When a neutral Nb-on-Zr antisite in ZrNb2N3 in R32 (48-atom cell, from the pure elements) is calculated with PBEsol, the formation energy is 1.08 eV.
We ran r²SCAN on the tetragonal Hf8Si(100) surface in I4/mmm (d_slab = 18.6 Å) and found that its electron work function is 3.61 eV.
When the (100) surface of orthorhombic WP2 (tungsten diphosphide) in Cmc21 (d_slab = 6.3 Å) is calculated with GAM, the theoretical band gap E_g is 0.00 eV. Experimentally, bulk WP2 (Cmc21) has a band gap of 0 eV (a metal, no gap).
When monoclinic Al4GaIn3As8 in Pm is calculated with PET-MAD-S 1.6 (machine-learned potential), the Hill-averaged shear modulus G_H is 33.87 GPa, the polycrystalline Young's modulus (Hill) is 86.06 GPa, the Voigt-Reuss-Hill Poisson ratio ν_VRH is 0.271 and the empirical Vickers hardness estimate is 5.114 GPa.
We ran PBEsol on the tetragonal AlPt5(110) surface in P4/mmm (d_slab = 3.9 Å) and found that its DOS within ~0.2 eV of E_F is 1.222 states/eV per atom.
We ran PBEsol on rhombohedral Sb4SiSe2S6 in R3m and found that its Voigt-Reuss-Hill Poisson ratio ν_VRH is 0.422, its isotropic aggregate V_P is 3.341 km s⁻¹, its transverse wave speed c_T in a polycrystalline solid is 1.228 km s⁻¹ and its Debye temperature Θ_D from the average sound velocity is 140.2 K.
When trigonal Sn2AgPd in P-3m1 is calculated with PBEsol, the theoretical band gap E_g is 0.00 eV.
When SnCdSe2 in P4/mmm is calculated with WC, the DOS within ~0.2 eV of E_F is 0.203 states/eV per atom and the mean magnitude of the group velocity on the Fermi surface is 7.303 10⁵ m/s.
When SnPtS2Se2 in C2 is calculated with r2SCAN+rVV10+SOC, the E_form is -0.19 eV/atom.
We ran r²SCAN on orthorhombic Ni4Pt4Mn3 in Immm and found that its DOS within ~0.4 eV of E_F is 0.765 states/eV per atom, its spin polarization near the Fermi level is -31.04 % and its largest local magnetic moment (spin contribution) is 3.991 Bohr magnetons.
When the trigonal IrCuK2H6(11-20) surface in P-3m1 (d_slab = 5.6 Å) is calculated with HSE06, the film thickness (nucleus to nucleus) is 4.681 Å and the shortest nearest-neighbor distance is 1.675 Å.
We ran MGGAC on the tetragonal Cr2TeO6(001) surface in P42/mnm (d_slab = 18.3 Å) and found that its magnetic moment is 0.56 μB per atom.
When the (001) surface of PdAu2Cu2Zn2 in C2/m (6.3 Å film) is calculated with HSE06, the theoretical band gap E_g is 0.00 eV.
When orthorhombic Al2CoMn2B2 in Cmmm is calculated with PBEsol, the DOS within ~0.4 eV of E_F is 0.555 states/eV per atom, the spin polarization near the Fermi level is 15.76 % and the largest local magnetic moment (spin contribution) is 0.347 Bohr magnetons.
When the tetragonal InBa2O3Br(100) surface in P4/nmm (d_slab = 10.6 Å) is calculated with HSE06, the ionization potential is 5.37 eV.
We ran SG4 on the monoclinic Au6HfMg5(100) surface in C2/m (d_slab = 7.0 Å) and found that its DOS within ~0.2 eV of E_F is 0.446 states/eV per atom.
When a neutral Pt-on-S antisite (site 2 of 8) in trigonal Nb2TiPtS8 in P3m1 (pure-element reservoirs, 36-atom supercell) is calculated with r²SCAN (remark: doubtful: it includes the strain energy of another functional's geometry), the formation energy is 2.18 eV.
When Ti-site W in hexagonal Sn3Ir2Ti3 in P-62m (1 out of 9) is calculated with HSE06, the ΔE_sub is 2.14 eV.
We ran r2SCAN-L on the neutral Hf vacancy (3-fold site) in monoclinic Hf4SiC2 in P21/m (calculated in a cell of 28 atoms) and found that its DOS within ~0.4 eV of E_F is 0.430 states/eV per atom.
When Re substituting for Mo (next to 2 Mo and 6 V) in V3Mo4 in R-3 (1 in 16) is calculated with MS1, the DOS within ~0.4 eV of E_F is 0.667 states/eV per atom.
When Se substituting for Al in 2H-CuAlO2 in P63/mmc (1 in 8) is calculated with HISS, the theoretical largest energy gap near the Fermi level is 1.732 eV, the theoretical E_LUMO − E_HOMO is 1.732 eV, the total spin magnetic moment of the cell is 1 Bohr magnetons and the largest local magnetic moment (spin contribution) is 0.374 Bohr magnetons.
When the orthorhombic Sc3Si(110) surface in Pnma (d_slab = 8.2 Å) is calculated with PBEsol, the DOS within ~0.2 eV of E_F is 1.446 states/eV per atom.
We ran SevenNet-0 (machine-learned potential) on rhombohedral PtV3S7Te in R3m and found that its bulk modulus B is 41 GPa.
We ran r2SCAN+SOC on Sn substituting for Si (9-fold site) in ScRh3Si7 in R-3c (1 in 28) and found that its DOS within ~0.4 eV of E_F is 0.191 states/eV per atom.